{"formula": "EuO", "case": "(110) film, about 9 Å thick, with Gd for the outermost Eu", "xc": "GGA-PBEsol", "remark": "doubtful", "N(E) within ~0.2 eV of EF [states/eV per atom]": 1.541, "spin polarization around the Fermi energy [%]": -0.39}
{"formula": "MnPdGe", "sg": "P6̄2m, #189", "xc": "AM05", "magnetic moment [μB per atom]": 1.1, "expt.": "saturation moment per atom 1.167 μB (powder, 6 K, saturation magnetization)"}
{"formula": "CaSi2", "case": "(11-20) film, about 8 Å thick, with Cd for the outermost Ca", "xc": "GGA-PBEsol", "E_vac − EF [eV]": 4.8}
{"formula": "wurtzite ZnSe (112̄0) surface", "sg": "P6₃mc, #186", "case": "8.1 Å thick film", "xc": "GGA-PBEsol", "ionization potential [eV]": 5.9, "expt.": "ZnSe (F-43m): ionisation energy 6.7 eV (approximate)"}
{"formula": "AlVC₂", "sg": "P3m1, #156", "case": "Ti atom occupying a vanadium lattice site (5-fold site), ε_biaxial = +2%, strain plane (0001) in the ordered-cell basis, doping level 1/8", "xc": "GGA-PBEsol", "N(E) within ~0.4 eV of EF [states/eV per atom]": 0.321}
{"formula": "SnSi2CGe2", "sg": "P3m1", "case": "neutral Ge-on-C antisite, 24-atom cell", "xc": "GGA-PBEsol", "maximum change in position of a host atom [angstrom]": 0.447}
{"formula": "HfTiS₂Se₂", "sg": "Pm, #6", "case": "isolated sheet, 1L", "xc": "PBE+D3(BJ)", "energy of cleavage [J m-2]": 0.5}
{"formula": "Ba₂S₃ (1 1 0) surface", "sg": "I4₁md, #109", "case": "4.2 Å thick film", "xc": "HSE", "EA [eV]": 2.1}